First-principles data

Calculations on monoclinic bismuth manganite [No. 15] with r2SCAN0 yield a net magnetic moment μ of 0.80 μ_B/atom. Experimentally, it has a net moment of 0.78 μB/atom (at 5 K).
Calculations on Li2UNpN4 [I-4m2] with r²SCAN yield a net magnetic moment μ of 0.38 μ_B/atom.
Calculations on Al$_3$OY$_6$ [No. 36] with r²SCAN yield a net magnetic moment μ of 0.00 μ_B/atom.
With r2SCAN+rVV10, we obtain for Ba$_2$GaZn [No. 160] a net magnetic moment μ of 0.00 μ_B/atom.
With r2SCAN+rVV10, we obtain for KNaBiCl6 [P312] a net magnetic moment μ of 0.00 μ_B/atom.
With r2SCAN+rVV10, we obtain for hcp terbium [No. 194] (remark: in its own antiferromagnetic order; 4f moments left out) a net magnetic moment μ of 0.00 μ_B/atom. Experiment gives Tb (P63/mmc) a saturation moment per atom of 9.34 μB (magnetization).
With r2SCAN+U, we obtain for Sr2CrO4 [Cmce] a net magnetic moment μ of 0.00 μ_B/atom.
Calculations on Co$_3$Cr$_3$O$_{16}$Te$_2$ [No. 8] with r2SCAN+U yield a net magnetic moment μ of 0.29 μ_B/atom.